When hexagonal SrFBr (No. 194) is calculated with revPBE (remark: without LO-TO splitting), the top optical phonon is 260 cm⁻¹.
We ran PET-OMat-S (machine-learned potential) on orthorhombic TiWO5 (No. 38) (remark: without LO-TO splitting) and found that its top optical phonon is 806 cm⁻¹.
When cubic Laves phase ScAl2 is calculated with r2SCAN meta-GGA (remark: without LO-TO splitting), the top optical phonon is 474 cm⁻¹.
When BaPbHf2O6 (P4/mmm) is calculated with DFT (PBEsol) (remark: without LO-TO splitting), the top optical phonon is 756 cm⁻¹.
When cubic Cs2MoNaF6 (No. 225) (+1.2% biaxial strain in the (111) plane) is calculated with PET-OMat-S (machine-learned potential) (remark: without LO-TO splitting), the top optical phonon is 467 cm⁻¹.
Experiment gives PtS2 (P-3m1) a highest zone-centre phonon of 343 cm⁻¹ (film, Raman). When PtS2 (Fd-3m) is calculated with PET-OMat-S (machine-learned potential) (remark: without LO-TO splitting), the top optical phonon is 345 cm⁻¹.
We ran DFT (PBEsol) on NiAuSn8 (C222) (remark: without LO-TO splitting) and found that its top optical phonon is 174 cm⁻¹.
When rhombohedral InCu3O2 (No. 166) (+2.4% biaxial strain in the (0001) plane) is calculated with DFT (PBEsol) (remark: without LO-TO splitting), the top optical phonon is 628 cm⁻¹.
We ran DFT (PBE) on rhombohedral LiGaF4 (No. 166) (remark: without LO-TO splitting) and found that its top optical phonon is 537 cm⁻¹.
When trigonal ordered Cd0.5Hg0.5Se (No. 156) (-1.2% uniaxial strain along [1-100]) is calculated with DFT (PBE) (remark: without LO-TO splitting), the top optical phonon is 169 cm⁻¹.
When tetragonal BaAl2HfO6 (No. 123) is calculated with SevenNet-l3i5 (machine-learned potential) (remark: without LO-TO splitting), the top optical phonon is 954 cm⁻¹.
We ran AM05 on rock-salt TiN (Fm-3m) (+0.75% biaxial strain in the (001) plane) (remark: without LO-TO splitting) and found that its top optical phonon is 545 cm⁻¹.
Measurements on unstrained SnO2 (rutile, P42/mnm) find a highest zone-centre phonon of 779.5 cm⁻¹ (powder, 80 K, Raman spectroscopy). We ran PET-OMat-S (machine-learned potential) on rutile SnO2 (P42/mnm) (-2% uniaxial strain along [001]) (remark: without LO-TO splitting) and found that its top optical phonon is 710 cm⁻¹.
We ran SevenNet-0 (machine-learned potential) on trigonal CrNiO2 (No. 156) (remark: without LO-TO splitting) and found that its top optical phonon is 465 cm⁻¹.
When InTe (P63/mmc) (-0.75% uniaxial strain along [11-20]) is calculated with PBE+D3(BJ) (remark: without LO-TO splitting), the top optical phonon is 203 cm⁻¹.
We ran DFT (PBEsol) on cubic LaSe (No. 225) (on the lattice of LaS) (remark: without LO-TO splitting) and found that its top optical phonon is 226 cm⁻¹.
We ran DFT (PBEsol) on chalcopyrite CuAlTe2 (+2.4% uniaxial strain along [110], other dimensions held) (remark: without LO-TO splitting) and found that its top optical phonon is 314 cm⁻¹.
When cubic Pt2ZnSn (No. 216) is calculated with rev-vdW-DF2 (remark: without LO-TO splitting), the top optical phonon is 148 cm⁻¹.
When rhombohedral MgI2 (No. 166) (-2.4% biaxial strain in the (0001) plane, other dimensions held) is calculated with vdW-DF (remark: without LO-TO splitting), the top optical phonon is 280 cm⁻¹.
We ran DFT (PBEsol) on hexagonal RuCu (No. 187) (remark: without LO-TO splitting) and found that its top optical phonon is 263 cm⁻¹.
When L12 PdAu3 (No. 221) is calculated with DFT (PBEsol) (remark: without LO-TO splitting), the top optical phonon is 174 cm⁻¹.
Experiment gives MoSSe (Janus 2H-type monolayer, P3m1) a highest zone-centre phonon of 441 cm⁻¹ (monolayer, 298 K, Raman). We ran PBE+D3(BJ) on bulk Janus 3R-MoSSe (-1% biaxial strain in the (0001) plane) (remark: without LO-TO splitting) and found that its top optical phonon is 441 cm⁻¹.
We ran PET-OMat-S (machine-learned potential) on tetragonal AgIn (No. 123) (remark: without LO-TO splitting) and found that its top optical phonon is 117 cm⁻¹.
We ran DFT (PBEsol) on trigonal ScInAlN3 (No. 156) (-1% biaxial strain in the (0001) plane) (remark: without LO-TO splitting) and found that its top optical phonon is 675 cm⁻¹.
We ran DFT (PBEsol) on orthorhombic ordered Hf0.75Zr0.25 (No. 25) (-2.4% biaxial strain in the (010) plane) (remark: without LO-TO splitting) and found that its top optical phonon is 174 cm⁻¹.
We ran DFT (PBEsol) on rhombohedral PbBi2TiO6 (No. 146) (+1% biaxial strain in the (0001) plane) (remark: without LO-TO splitting) and found that its top optical phonon is 595 cm⁻¹.
When orthorhombic ordered In0.5Ga0.5N (No. 26) (-1.5% uniaxial strain along [010]) is calculated with GFN1-xTB (tight binding) (remark: without LO-TO splitting), the top optical phonon is 462 cm⁻¹.
We ran r2SCAN meta-GGA on rhombohedral SbAs (No. 160) (+4.5% shear strain between [11-20] and [0001]) (remark: without LO-TO splitting) and found that its top optical phonon is 197 cm⁻¹.
When trigonal ordered In0.5Ga0.5Sb (No. 156) (-1% uniaxial strain along [11-20]) is calculated with PET-OMat-S (machine-learned potential) (remark: without LO-TO splitting), the top optical phonon is 191 cm⁻¹.
When an ultrathin sheet of Cd2AsBr is calculated with PET-OMat-S (machine-learned potential) (remark: without LO-TO splitting), the top optical phonon is 203 cm⁻¹.
We ran DFT (PBE) on rhombohedral ordered In0.5GaAl0.5O3 (No. 146) (remark: without LO-TO splitting) and found that its top optical phonon is 641 cm⁻¹.
We ran PBE+D3(BJ) on Ga2TeSe (P-6m2) (at 1 GPa) (remark: without LO-TO splitting) and found that its top optical phonon is 297 cm⁻¹.